MgNaRbCl$_{4}$ (I4mm, No. 107) / PET-OMat-S (machine-learned potential) / volume 27.7 Å³/atom
GeSi$_{5}$C$_{2}$ (Pmm2, No. 25) / HISS (remark: doubtful) / computed smallest direct gap 0.684 eV
ZrCoAs (F-43m), +1.2% biaxial strain in the (001) plane / DFT (PBEsol) / energy relative to the unstrained cell 4.543 meV/atom / mean in-plane stress, positive in tension 3.801 GPa
K$_{5}$H$_{4}$Cl (Immm, No. 71) / r2SCAN meta-GGA (remark: doubtful) / hole mass (harmonic mean over directions) 2.487 m_e
Al$_{4}$TiIr$_{2}$ (R$\bar{3}$m, No. 166), lattice parameters set to Ir$_{2}$CuAl$_{4}$ values / r2SCAN meta-GGA / lowest optical phonon at the zone centre (negative if imaginary) 93.01 cm⁻¹
In$_{4}$Ni$_{2}$Y (I4/mmm, No. 139) / SCAN+rVV10 / formation energy -0.13 eV/atom
Sn$_{2}$Pb$_{3}$Se$_{5}$ (R$\bar{3}$m, No. 166) / HSE06 hybrid DFT / computed band gap 0.27 eV
Al$_{2}$BP$_{3}$ (I$\bar{4}$m2, No. 119) / B3LYP / computed smallest direct gap 2.550 eV
orthorhombic copper germanide, +1% isotropic strain within the (010) plane / r2SCAN meta-GGA / density of states within about 0.2 eV of the Fermi level 0.268 states/eV per atom / energy relative to the unstrained cell 1.415 meV/atom / mean in-plane stress, positive in tension 1.704 GPa
ZnY2ScN (P4/mmm) / SevenNet-l3i5 (machine-learned potential) / volume 20.3 Å³/atom
TlMgAsCl$_{6}$ (P312, No. 149) / rVV10+SOC / hole mass (harmonic mean over directions) 1.697 m_e / shear modulus (Hill average) 7.97 GPa / Young's modulus (Hill average) 21.35 GPa / elastic constant C11 44.52 GPa / elastic constant C12 25.08 GPa
zirconium germanate (I4$_{1}$/amd, No. 141), +1% isotropic strain within the (001) plane / DFT (PBEsol) / volume 11.9 Å³/atom [experimental value: unstrained ZrGeO4 (I41/a): volume 10.41 Å³/atom (diffraction)]